Fe5Pt3Ni2 in P4/mmm, -1.5% biaxial strain in the (100) plane by SevenNet-0 (machine-learned potential) => volume per atom 13 Å^3/atom
PdNiGe₂ in Pmn2₁ by GGA-PBE => volume per atom 15 Å^3/atom
Ru₄RhCoAl₆ in P4mm, +1.5% biaxial strain in the (001) plane by GGA-PBE => volume per atom 14 Å^3/atom
PdFe in R-3m by MACE-MPA-0 (machine-learned potential) => elastic tensor component C44 54.04 GPa, Poisson's ratio (Voigt–Reuss–Hill average) 0.327, longitudinal sound velocity vl (polycrystalline) 5.103 km s⁻¹, transverse wave speed cT in a polycrystalline solid 2.589 km s⁻¹, Debye temperature from elastic constants 357.7 K
cubic PbTiO3 in Pm-3m, started as Pmmm by SevenNet-0 (machine-learned potential) => volume per atom 13 Å^3/atom; vs expt.: PbTiO3 (P4mm): volume 12.63 Å³/atom (diffraction)
delta-vanadium nitride by DFT-LDA => bulk modulus B 363 GPa; vs expt.: VN (Fm-3m): bulk modulus 267.7 GPa (film, from elastic constants measured by line-focus acoustic microscopy)
Sn₃GeSi₂N₈ in Pm, -1.5% biaxial strain in the (010) plane by GGA-PBEsol => maximum first-shell N–neighbour separation r_max 2.027 Å, out-of-plane strain normal to (010) 0.672 %
NbWCP in Pmma by GGA-PBEsol => N(E) within ~0.2 eV of EF 0.493 states/eV per atom
L12 WCo₃ by r²SCAN+rVV10 => net magnetic moment μ 0.3 Bohr magnetons per atom
fluorite-type PtAl2 in Fm-3m by GGA-PBE => N(E) within ~0.2 eV of EF 0.398 states/eV per atom, Fermi velocity averaged over the Fermi surface 9.972 10⁵ m/s
GeNiSi in F-43m, -2% biaxial strain in the (001) plane by GGA-PBEsol => volume per atom 14 Å^3/atom
CoMoRuAu in F-43m, at 2 GPa by GGA-PBE => Fermi velocity averaged over the Fermi surface 2.144 10⁵ m/s, spin polarization P close to the Fermi level -5.87 %, maximum atom-resolved spin moment 1.549 μ_B
Na₄SnO₃ in Cc by PBEsol0 => calculated energy band gap 3.3 eV
Sb₂STe₂ in P3m1, -3.6% biaxial strain in the (0001) plane by PBE+D3(BJ) => out-of-plane strain normal to (0001) 3.879 %
ferruccite (sodium tetrafluoroborate), +1.2% shear strain between [010] and [001] by GGA-PBEsol => mean nearest-neighbour (NN) spacing 1.558 Å, distance from boron to the closest atom in its first coordination shell 1.404 Å, maximum first-shell B–neighbour separation r_max 1.408 Å
In₃Al₂P₂As₃ in R3m by DFT-LDA => hole effective mass (harmonic mean over directions) 0.157 m₀
Mn₂SnTiO₆ in R3 by MACE-MPA-0 (machine-learned potential) => G_Hill 64.53 GPa, E_VRH 171.0 GPa, elastic tensor component C11 279.9 GPa, elastic tensor component C12 143.2 GPa, elastic tensor component C13 107.9 GPa, elastic tensor component C33 213.4 GPa
TaNbP2 in Pm by r²SCAN+rVV10 (remark: doubtful: it includes the strain energy of another functional's geometry) => ΔHf -0.5 eV per atom
Mg2MnSe3 in C2/m by DFT-LDA (remark: doubtful: it includes the strain energy of another functional's geometry) => ΔHf -0.9 eV per atom
WMo₇Ir₅Pt₃ in Pm, -1% uniaxial strain along [001] by GGA-PBEsol => unit-cell edge length a 6.589 Å, unit-cell parameter b 2.741 Å, lattice parameter c 12.99 Å, ρ_calc 17.06 g/cm³, mean nearest-neighbour (NN) spacing 2.692 Å, distance from molybdenum to the closest atom in its first coordination shell 2.677 Å
quartz (silica) in P3₂21, +2.4% biaxial strain in the (10-10) plane by AM05 => calculated energy band gap 5.4 eV; vs expt.: unstrained SiO2 (quartz, P3121): band gap 9.0 eV (approximate)
cerium hexaboride in Pm-3m by revPBE => net magnetic moment μ 0.1 Bohr magnetons per atom
Co₂NiAg in R3m by GGA-PBEsol => free-carrier plasma energy in the c direction 5.420 eV, ρ × λ (directional average) 7.407 10⁻¹⁶ Ω m², basal-plane ρλ 6.268 10⁻¹⁶ Ω m², out-of-plane (c-axis) ρλ product 11.64 10⁻¹⁶ Ω m²
BaSc₂NbO₆ in R32 by SevenNet-l3i5 (machine-learned potential) => volume per atom 14 Å^3/atom
V2Sn2S7Se in P3m1, -2% uniaxial strain along [11-20] by PBE+D3(BJ) => unit-cell edge length a 3.488 Å, lattice parameter c 22.85 Å, ρ_calc 4.487 g/cm³, mean nearest-neighbour (NN) spacing 2.457 Å, distance from tin to the closest atom in its first coordination shell 2.526 Å, maximum first-shell Sn–neighbour separation r_max 2.542 Å
Cd2HgS3 in Imm2, -2.25% biaxial strain in the (001) plane by Stillinger-Weber (force field) => total energy per atom referenced to zero strain 8.786 meV atom⁻¹, mean in-plane stress σ∥ (positive = tensile) -2.571 GPa
wurtzite aluminum nitride, -2.4% uniaxial strain along [11-20] by HSE06@PBE => calculated energy band gap 5.7 eV; vs expt.: unstrained AlN (2H, P63mc): band gap 6.05 eV (direct)
Ta₂V₃CN₄ in I4/mmm by PET-MAD-S 1.6 (machine-learned potential) => elastic tensor component C44 100.7 GPa
ordered PbS₀.₂Te₀.₈ in I4/mmm, +1% biaxial strain in the (001) plane by AM05 => calculated Eg^dir 0.517 eV
CdZnSSe in P3m1, +2% biaxial strain in the (0001) plane, other dimensions held by GGA-PBE => mean nearest-neighbour (NN) spacing 2.470 Å, distance from sulfur to the closest atom in its first coordination shell 2.372 Å, maximum first-shell S–neighbour separation r_max 2.582 Å
ordered Hf₀.₂₅Ti₀.₇₅O₂ in C2/m, +2.4% biaxial strain in the (001) plane by HSE => calculated Eg^dir 3.304 eV
Pb₂ZrSnO₆ in P4/mmm by GGA-PBEsol (remark: doubtful) => hole effective mass (harmonic mean over directions) 1.642 m₀